Computed values

## TlBiSe2 [R-3m], +1.2% biaxial strain in the (0001) plane
DFT-PBEsol results
volume: 29.1 Å³ per atom

## trigonal ordered Hg0.5Zn0.5Se [P3m1]
Stillinger-Weber (force field) results
volume: 25.3 Å³ per atom

## hexagonal HfWTe4 [P-6m2], external pressure of 4 GPa
rev-vdW-DF2 results
volume: 25.2 Å³ per atom

## trigonal Sn2CuAu [P-3m1], (10-10) biaxial strain, ε = +3%
revPBE+D3(BJ) results
volume: 20.9 Å³ per atom

## Ag2CdPb [Fm-3m]
DFT-PBE results
volume: 22.5 Å³ per atom

## face-centered cubic lanthanum metal
CHGNet 0.3.0 (machine-learned potential) results
volume: 37.7 Å³ per atom
expt.: volume 37.13 Å³/atom (diffraction)

## monoclinic GeHf2N4 [Pm]
MACE-MPA-0 (machine-learned potential) results
volume: 15.0 Å³ per atom

## orthorhombic SnBeCTe [I2_12_12_1]
DFT-r2SCAN results
volume: 19.4 Å³ per atom

## α-nickel monosulfide
DFT-r2SCAN results
volume: 13.1 Å³ per atom
expt.: volume 13.71 Å³/atom (300 K, diffraction)

## tetragonal TiZrBa2O6 [P4mm]
DFT-PBE results
volume: 14.2 Å³ per atom

## monoclinic PtSnS4 [C2/m]
PBE+D3(BJ) results
volume: 20.4 Å³ per atom

## SnSiSe4 [C2], -3% biaxial strain in the (010) plane
DFT-PBEsol results
volume: 29.4 Å³ per atom

## Ba2BiSbO6 [Fm-3m], -1% uniaxial strain along [111]
DFT-PBE results
volume: 16.3 Å³ per atom
expt.: unstrained Ba2BiSbO6 (Fm-3m): volume 15.79 Å³/atom (diffraction)

## cubic CrAgRb2F6 [Fm-3m], uniaxial [110] strain of -1%
DFT-PBE results
volume: 16.8 Å³ per atom

## orthorhombic NbWO4 [Cmmm]
MACE-MPA-0 (machine-learned potential) results
remark: doubtful: it relaxed to a cell whose proportions differ from the given one's by over 8%
volume: 12.6 Å³ per atom

## monoclinic Ru3Sb4 [C2/m], uniaxial [010] strain of +0.75%
DFT-PBEsol results
volume: 19.6 Å³ per atom